DFT results

compound & space group & system & theory & remark & result & experiment \\
\hline
HgGa2S4 & I-4, no. 82 & cell parameters taken from HgGa2Se4 & PBE+D3(BJ) & - & calculated band-gap energy 1.4 eV & unstrained HgGa2S4 (I-4): band gap = 2.84 eV \\
rutile-type MnF2 & - & cell parameters taken from FeF2 & DFT (PBE) & doubtful & hole effective mass mh* harmonically averaged over directions 5.047 m_0 & - \\
AuSn8Sb & C222, no. 21 & pressure: 2 GPa & r2SCAN meta-GGA & - & cell parameter a 6.436 Å; b 12.32 Å; lattice parameter c 6.704 Å; mass density 7.926 g/cm3; average nearest-neighbor distance 2.910 Å; shortest Sb–X distance (X in the first shell) 3.109 Å & - \\
Lu2Cu9Cr3As7 & Pm & - & DFT (PBE) & - & formation energy from the elements -0.2 eV per atom & - \\
SrZrO3 & Imma, no. 74 & - & DFT (PBE) & doubtful & hole effective mass mh* harmonically averaged over directions 2.268 m_0 & - \\
C14 TaMn2 & - & under biaxial strain of +0.8% in the (0001) plane & CHGNet 0.3.0 (machine-learned potential) & - & E_strained − E_unstrained 0.870 meV per atom; average in-plane normal stress (+ tensile, − compressive) 1.151 GPa & - \\
CdZnS2 & P-4m2 & - & DFT-LDA & - & softest optical mode frequency at q = 0 (negative if unstable) 68.94 cm^-1 & - \\
Li4TeSeO8 & Amm2, no. 38 & under biaxial strain of +1.5% in the (001) plane & DFT (PBEsol) & - & electron effective mass m* 0.70 m_0 & - \\
Be2Ta3 & P4/mbm, no. 127 & - & PET-OMat-S (machine-learned potential) & - & volume per atom 14 Å³/atom & - \\
Sc2GaN3 & P-6m2, no. 187 & - & BLYP & doubtful: it includes the strain energy of another functional's geometry & formation energy from the elements -1.5 eV per atom & - \\
HfPtSi2 & Pmn21, no. 31 & under biaxial strain of -3.6% in the (001) plane & DFT (PBE) & - & cell parameter a 3.956 Å; b 5.562 Å; lattice parameter c 5.575 Å; mass density 11.64 g/cm3; average nearest-neighbor distance 2.530 Å; shortest Pt–X distance (X in the first shell) 2.467 Å & - \\
La2TiCoO6 & Fm-3m, no. 225 & pressure: 4 GPa & TPSS & - & magnetic moment 0.1 μB per atom & - \\
Na2ScTe2F & Cmmm, no. 65 & - & PW91 & - & formation energy from the elements -1.6 eV per atom & - \\
TiCo3 & I4/mmm, no. 139 & - & r2SCAN+rVV10 & doubtful & average DOS within approximately ±0.2 eV of the Fermi level 0.793 states/eV per atom; avg. Fermi velocity vF 3.187 10⁵ m/s; spin polarization near the Fermi level -62.86 %; maximum atom-resolved spin moment 1.529 μ_B & - \\
La2GaYO6 & R-3, no. 148 & - & DFT (PBE) & - & hole effective mass mh* harmonically averaged over directions 1.316 m_0 & - \\
MnIrGa2 & P4/mmm, no. 123 & uniaxial strain ∥ [100]: +1% & optB88-vdW & - & calculated band-gap energy 0.0 eV & - \\
HfSi3C2Ge2 & P3m1, no. 156 & - & MACE-MPA-0 (machine-learned potential) & - & elastic stiffness c11 196.7 GPa; elastic stiffness c12 82.89 GPa; elastic stiffness c13 79.61 GPa; elastic stiffness c33 230.8 GPa; elastic stiffness c44 -115.7 GPa & - \\
Al4PAs3 & R3m & - & DFT (PBEsol) & - & softest optical mode frequency at q = 0 (negative if unstable) 58.85 cm^-1; average high-frequency dielectric constant 9.214; orientationally averaged refractive index in the long-wavelength limit 3.035 & - \\
ordered AlP0.375As0.625 & Amm2, no. 38 & - & GFN1-xTB (tight binding) & - & softest optical mode frequency at q = 0 (negative if unstable) 56.18 cm^-1 & - \\
rhombohedral BiFeO3 & R3c & at 10 GPa & PBEsol+U & - & maximum atom-resolved spin moment 4.007 μ_B & BiFeO3 (rhombohedrally distorted perovskite, R3c) at ambient pressure: ordered moment = 4.11 μB (single crystal, for Fe) \\
TiV2NbO8 & C2/m, no. 12 & under biaxial strain of +2.4% in the (010) plane & MACE-MPA-0 (machine-learned potential) & - & volume per atom 11 Å³/atom & - \\
ZrPt7Si8 & Pm & - & r2SCAN meta-GGA & - & mass density 11.18 g/cm3; average nearest-neighbor distance 2.439 Å; cell parameter a 8.328 Å; b 3.606 Å; lattice parameter c 8.349 Å; cell angle beta (conventional cell) 95.29 ° & - \\
CaMgTi2O6 & I-42m & - & DFT (PBEsol) & - & volume per atom 11 Å³/atom & - \\
Ti & Fm-3m & - & RPBE & - & elastic stiffness c44 60.21 GPa & - \\